Computed values

monoclinic Ag7AuAl2Sb (silver gold aluminum antimonide) (space group Cm, No. 8) by MACE-MPA-0 (machine-learned potential) (remark: without LO-TO splitting) → highest zone-center phonon 214 cm-1
orthorhombic YNiGeSi (space group Cmcm, No. 63) by PET-OMat-S (machine-learned potential) (remark: without LO-TO splitting) → highest zone-center phonon 353 cm-1
La2Ru4GeSb3 (space group P-4m2) by SevenNet-0 (machine-learned potential) (remark: without LO-TO splitting) → highest zone-center phonon 193 cm-1
tetragonal V7Mn intermetallic (space group I4/mmm, No. 139) by PBEsol (remark: without LO-TO splitting) → highest zone-center phonon 300 cm-1
V3Zn (space group Pm-3m) by PET-OMat-S (machine-learned potential) (remark: without LO-TO splitting) → highest zone-center phonon 274 cm-1
monoclinic Mn6S3SeTe2 (space group Cm, No. 8) by PET-OMat-S (machine-learned potential) (remark: without LO-TO splitting) → highest zone-center phonon 269 cm-1
cubic Os2CoGe (osmium cobalt germanide) (space group F-43m, No. 216) by SevenNet-0 (machine-learned potential) (remark: without LO-TO splitting) → highest zone-center phonon 113 cm-1
carbon dioxide-III, +2.25% biaxial (010) strain at constant perpendicular cell length by HSE06+D3 (remark: without LO-TO splitting) → highest zone-center phonon 2452 cm-1 [measured: CO2 (alpha-CO2 (cubic), Pa-3): highest zone-centre phonon = 2344 cm⁻¹ (film, 65 K, infrared transmission spectroscopy)]
rhombohedral CaY2ZrO6 (calcium yttrium zirconium oxide) (space group R3, No. 146) by SevenNet-0+D3(BJ) (machine-learned potential) (remark: without LO-TO splitting) → highest zone-center phonon 600 cm-1
cubic BaAlBr6 (barium aluminum bromide) (space group Fm-3m, No. 225) by AM05 (remark: without LO-TO splitting) → highest zone-center phonon 282 cm-1
cubic ZrIr3B (zirconium iridium boride) (space group Pm-3m, No. 221) by PBEsol (remark: without LO-TO splitting) → highest zone-center phonon 633 cm-1
monoclinic CsAlSe2 (cesium aluminum selenide) (space group C2/c, No. 15) by SevenNet-l3i5+D3(BJ) (machine-learned potential) (remark: without LO-TO splitting) → highest zone-center phonon 404 cm-1